HSE06@PBE run on defect chalcopyrite ZnIn2Te4, (001) in-plane biaxial strain of +1% finished: computed smallest valence-to-conduction band gap at the same k-point = 1.653 eV; vs measured: unstrained ZnIn2Te4 (I-4): smallest direct gap 1.87 eV (reflectivity)
PW91 run on Ta2MoVC4 (#12), +2% (001) biaxial strain, out-of-plane dimension fixed finished: computed band-gap energy = 0.00 eV
LAK run on PdNi3 (#166), non-spin-polarized (remark: doubtful) finished: N(E) within ~0.4 eV of EF = 1.936 states/eV per atom
PBEsol run on Rb4GaVF12 (#164), -3% [0001] uniaxial strain (remark: doubtful) finished: static dielectric constant κ = 6.7
PBE run on rhombohedral BaTiO3, at 10 GPa finished: static dielectric constant κ = 101.7; vs measured: BaTiO3 (trigonal perovskite, R3m) at ambient pressure: static permittivity 500 (173 to 203 K, approximate, below 100 MHz)
SevenNet-l3i5 (machine-learned potential) run on MgCu4O5 (#186) (remark: doubtful: it relaxed to a cell whose proportions differ from the given one's by over 8%) finished: elastic tensor component C44 = 15.27 GPa
PBE run on V2TaNbO8 (#71), +1.6% [001] uniaxial strain, lateral dimensions fixed finished: mean nearest-neighbour (NN) spacing = 2.002 angstrom, shortest V–X distance (X in the first shell) = 1.988 angstrom, maximum distance from V to its first-shell neighbors = 2.080 angstrom
HSE06@PBE run on ordered SnS0.5Se1.5 (#164), (0001) in-plane biaxial strain of +1% finished: computed smallest valence-to-conduction band gap at the same k-point = 1.647 eV
PBE run on TiTaSi2 (P-6m2), +1.2% uniaxial strain along [001] finished: computed band-gap energy = 0.00 eV
PET-OMAD-S (machine-learned potential) run on ordered In0.5Ga1.5O3 (#146), +2.4% [0001] uniaxial strain finished: cell volume per atom = 10.6 A^3/atom
PBE+U run on Na8Tl6Co2O9 (#147) finished: ΔHf = -1.21 eV/atom
WC run on Ti2HfCN2 (#156), (0001) in-plane biaxial strain of -1% finished: N(E) within ~0.2 eV of EF = 0.367 states/eV per atom
MACE-MPA-0 (machine-learned potential) run on CoNi3 (#65), (001) in-plane biaxial strain of +1% finished: strain energy per atom = 2.844 meV/atom, mean biaxial stress (tension positive) = 4.099 GPa
PBE run on Ba2ZrPbO6 (#123), (110) in-plane biaxial strain of +0.5% finished: a = 6.039 angstrom, unit-cell parameter c = 4.309 angstrom, crystallographic density Dx = 7.070 g cm⁻³, mean nearest-neighbour (NN) spacing = 2.293 angstrom, shortest O–X distance (X in the first shell) = 2.080 angstrom, maximum distance from O to its first-shell neighbors = 2.194 angstrom
PBEsol run on Al2O3 (#160), +1.2% [0001] uniaxial strain finished: hole conductivity effective mass (directional harmonic mean) = 0.767 m0, strain energy per atom = 1.399 meV/atom, uniaxial normal stress (compression negative) = 4.343 GPa
r2SCAN run on CaMgHf2P4 (P4/mmm) finished: N(E) within ~0.2 eV of EF = 0.193 states/eV per atom, Voigt–Reuss–Hill shear modulus = 67.24 GPa, E_Hill = 165.8 GPa, elastic tensor component C11 = 226.6 GPa, elastic tensor component C12 = 35.18 GPa, elastic tensor component C13 = 38.83 GPa
PBE0@PBE run on NbOBrI, nanosheet finished: computed smallest valence-to-conduction band gap at the same k-point = 2.597 eV
PBEsol run on V2CSi (#166) finished: lowest optical-branch frequency at the BZ center (negative for an imaginary mode) = 154.7 cm^-1
r2SCAN run on Sr2TiRuO6 (#87) finished: cell volume per atom = 12.1 A^3/atom
PBEsol run on Y6InAlN8 (#12), +0.75% [100] uniaxial strain finished: maximum distance from Al to its first-shell neighbors = 2.260 angstrom, average Poisson strain = -0.157 %
r2SCAN run on Mo2SeTe3, sheet, -1% uniaxial strain along a shortest lattice vector (remark: doubtful) finished: VBM depth below vacuum = 5.26 eV
TPSS run on Cs2S3 (#36) finished: electron effective mass m* = 0.69 m0
PBEsol run on Co2Pd2Mn (#160), (0001) in-plane biaxial strain of +2.4% (remark: doubtful) finished: N(E) within ~0.2 eV of EF = 1.004 states/eV per atom, largest local spin magnetic moment μ_spin = 3.396 Bohr magnetons, strain energy per atom = 14.29 meV/atom
r²SCAN+rVV10 run on Ge2Bi2Te5 (R3m) (remark: doubtful: it includes the strain energy of another functional's geometry) finished: ΔHf = -0.14 eV/atom; vs measured: Ge2Bi2Te5 (P-3m1): formation enthalpy -210 kJ/mol (powder, 298 K, EMF of concentration cells)
PET-MAD-S 1.6 (machine-learned potential) run on TaWMo2N4 (#156) finished: Voigt–Reuss–Hill shear modulus = 61.48 GPa, E_Hill = 170.8 GPa, elastic tensor component C11 = 311.5 GPa, elastic tensor component C12 = 183.4 GPa, elastic tensor component C13 = 208.3 GPa, elastic tensor component C33 = 581.4 GPa
PBEsol run on TiMo (Cmmm) finished: N(E) within ~0.2 eV of EF = 1.073 states/eV per atom
PBE run on γ-TiCu, -3% [001] uniaxial strain, lateral dimensions fixed finished: mean nearest-neighbour (NN) spacing = 2.588 angstrom, shortest Ti–X distance (X in the first shell) = 2.616 angstrom, maximum distance from Ti to its first-shell neighbors = 3.127 angstrom
SCAN run on Ba3ZrTi2O9 (Pmm2), +2% uniaxial strain along [001] finished: electron effective mass m* = 0.80 m0
PBEsol run on PbMgSSe (#25) finished: crystallographic density Dx = 5.708 g cm⁻³, mean nearest-neighbour (NN) spacing = 2.665 angstrom, a = 4.142 angstrom, lattice parameter b = 5.613 angstrom, unit-cell parameter c = 4.286 angstrom, average distance from the Mg site to its 2 nearest neighbors = 2.496 angstrom
PET-OMat-S (machine-learned potential) run on LaLuO3 (#156), +1.5% [11-20] uniaxial strain finished: cell volume per atom = 14.7 A^3/atom
r2SCAN run on In4SiGe3O14 (#166), -3% [1-100] uniaxial strain, lateral dimensions fixed finished: electron effective mass m* = 0.24 m0
r²SCAN+rVV10 run on BiNbTe4 (#187) finished: N(E) within ~0.2 eV of EF = 0.835 states/eV per atom